Simulation summary

According to PBEsol, 2H-silicon (uniaxial [11̄00] strain of +1%, laterally clamped) has a calculated band gap of 0.2 eV. Measurements on unstrained Si (4-layer polytype, P63/mmc) find a band gap of 1.2 eV (optical transmission). At the r²SCAN level, Cs₂SnBrI₅ (I4mm) shows a unit cell dimension a of 8.315 angstrom, a length of lattice vector c of 11.67 angstrom, a crystallographic density Dx of 4.524 g cm⁻³ and a ⟨dNN⟩ of 3.107 angstrom. At the PBEsol level, Ga3Al2InN6 (P31m) (remark: without LO-TO splitting) shows a highest-frequency Γ mode without LO–TO splitting of 732 cm-1. According to PW91, marcasite-type ruthenium diarsenide has a calculated band gap of 0.4 eV. In experiments on it, the band gap is 0.69 eV (powder, temperature-dependent resistivity). At the r²SCAN level, Cu3Se2 (P-421m) shows a formation energy per atom of -0.2 eV/atom. In the lab, it shows a formation enthalpy of -96.8 kJ/mol (298.15 K, mean of direct synthesis calorimetry and electrochemical cell results). According to PBE, PtPdSi₂ (Pmc2₁) has an electronic density of states near the Fermi level (within about 0.2 eV) of 0.240 states/eV per atom. According to PET-OMat-S (machine-learned potential), Ni₃Ag (Fm3̄m) (remark: without LO-TO splitting) has a highest-frequency Γ mode without LO–TO splitting of 233 cm-1. According to GW (G0W0@PBE), rock-salt CsCl (Fm-3m) (+0.5% uniaxial strain along [111]) has a calculated min. direct gap of 7.647 eV. In experiments on unstrained CsCl (Pm-3m), the band gap is 8.3 eV. At the PBEsol level, BaSrBi (I4/mmm) ((001) biaxial strain, ε = -2%) shows a unit cell dimension a of 4.964 angstrom, a length of lattice vector c of 18.73 angstrom, a crystallographic density Dx of 6.246 g cm⁻³, a ⟨dNN⟩ of 3.416 angstrom, a minimum distance from Bi to its nearest neighbors of 3.369 angstrom and a longest Bi–neighbour distance in the first coordination sphere of 3.597 angstrom. At the PBE+U level, K₄Cr₂O₅ (C2/c) shows a total magnetic moment per atom of 0.0 μB/atom. At the PBE+U level, Bi₃MnWO₉ (P2₁) shows a unit cell dimension a of 5.574 angstrom, a lattice parameter b of 5.619 angstrom, a length of lattice vector c of 12.74 angstrom and a lattice parameter β (conventional cell) of 101.2 deg. According to PET-MAD-S 1.6+D3(BJ) (machine-learned potential), rhombohedral GaLaO₃ ((0001) biaxial strain, ε = +1.2%) has a volume of 12 Å³ per atom. In the lab, unstrained GaLaO3 (R-3c) shows a volume of 11.91 Å³/atom (diffraction). According to PBEsol, Al₄SnO₈ (C2/m) (remark: without LO-TO splitting) has a highest-frequency Γ mode without LO–TO splitting of 843 cm-1. At the LDA level, ordered Si₀.₅Sn₀.₅ (Cm) (uniaxial strain ∥ [010]: +0.75%) shows a volume of 26 Å³ per atom. According to PBE+D3(BJ), ordered Mg₀.₂₅Zn₀.₇₅S₀.₇₅Te₀.₂₅ (P3m1) (uniaxial strain ∥ [112̄0]: -1.5%) has a strain energy per atom of 1.124 meV/atom and a stress along the uniaxial loading direction (positive for tension) of -1.056 GPa. According to SCAN, WCrN₂ (P3m1) has an electronic density of states near the Fermi level (within about 0.2 eV) of 0.313 states/eV per atom, a DOS spin polarization near EF of 49.30 % and a maximum local spin moment of 2.049 Bohr magnetons.